Within r²SCAN, Ba6Sr20MgO26 in Cm, #8 is found to have a theoretical direct gap Eg^dir of 0.84 eV.

orthorhombic La2TiO5 was studied in r2SCAN+U, where its volume per atom equals 15.5 Å3/atom. When it is measured, the volume is 15.46 Å³/atom (293 K, diffraction).

CaAgSF in R-3m, #166 was studied in r2SCAN+rVV10, where its E_f equals -2.22 eV/atom.

Within evGW0, ordered In0.2Al0.8N in Cmc21, #36 is found to have a theoretical band gap of 4.87 eV. Experiment gives In0.2Al0.8N (alloy, P63mc) a band gap of 4.44 eV (film, in the basal plane, 300 K, spectroscopic ellipsometry).

the CaGd2O3(001) surface in I4/mmm, #139 was studied in r²SCAN, where its γ_surf equals 0.82 J/m^2.

MgCd2O3 in Cmc21, #36 was studied in r²SCAN, where its E_f equals -1.74 eV/atom.

A neutral O vacancy (VO) in CsNbTeO6 in P312, #149 was studied in r²SCAN, where its change in net magnetic moment per vacancy equals 0.00 μB.

Within PBEsol, CaPt2Al in P63/mmc, #194 is found to have a net magnetization of 0.00 μ_B/atom.

Within r2SCAN+U, scaled to measurement, MgHf(BO3)2 in R-3, #148 is found to have a photoluminescence (PL) emission energy of divalent manganese from r2SCAN with a Hubbard U correction of 1.94 eV.

Within HSE06, Al2SeS2 in Cc is found to have a theoretical direct gap Eg^dir of 3.21 eV and a theoretical Eg (with SOC) of 3.14 eV.

TlO(NO3) in Aem2, #39 was studied in HSE06, where its theoretical band gap equals 1.36 eV.

Within HSE06, ZrGe2 in P6222 is found to have a net magnetization of 0.00 μ_B/atom.